First-principles data

## Co2RuFeZr2Sc2 (No. 107), (001) plane strained biaxially by -1.2%
r2SCAN meta-GGA results
lowest optical-branch frequency at the BZ center (negative for an imaginary mode): 128.0 1/cm

## Ta6C5 (No. 12)
PET-OMAD-S (machine-learned potential) results
formation energy: -0.7 eV atom⁻¹

## Cd2Zr (No. 70), at the lattice parameters of ZrSn2
HSE06 hybrid DFT results
calculated E_gap: 0.0 eV

## pyrite-type ruthenium disulphide (No. 205), at 9 GPa
PET-OMAD-S (machine-learned potential) results
V/N: 14 Å^3/atom
observed: RuS2 (Pa-3) at ambient pressure: volume 14.72 Å³/atom (diffraction)

## wolframite-type nickel(II) molybdate, (010) plane strained biaxially by +2%
r2SCAN+rVV10 results
remark: not the ground state
maximum site-projected spin moment: 1.679 Bohr magnetons
observed: unstrained NiMoO4 (C2/m): ordered moment 1.62 μB (for Ni, 1.5 K, neutron powder diffraction)

## ScZr4Tl (Cmmm)
HSE06 hybrid DFT results
formation energy: -0.1 eV atom⁻¹

## CaMg2BN3 (No. 194), -1.5% biaxial strain in (0001), no Poisson relaxation
HSE06 hybrid DFT results
lowest optical-branch frequency at the BZ center (negative for an imaginary mode): 47.35 1/cm

## Ge3Pb3C2 (No. 25)
DFT-LDA results
V/N: 20 Å^3/atom

## BaCaAu2Bi2 (P-3m1), on the lattice of BaCaAu2Sb2
HSE06 hybrid DFT results
lowest optical-branch frequency at the BZ center (negative for an imaginary mode): 32.41 1/cm

## AgYAs (No. 194)
DFT (PBEsol) results
lowest optical-branch frequency at the BZ center (negative for an imaginary mode): 63.39 1/cm

## InAgI4 (No. 82), at 3 GPa
HISS+SOC results
calculated Eg^dir: 2.659 eV

## SnVTi2 (No. 40)
MACE-MPA-0 (machine-learned potential) results
bulk modulus: 115 GPa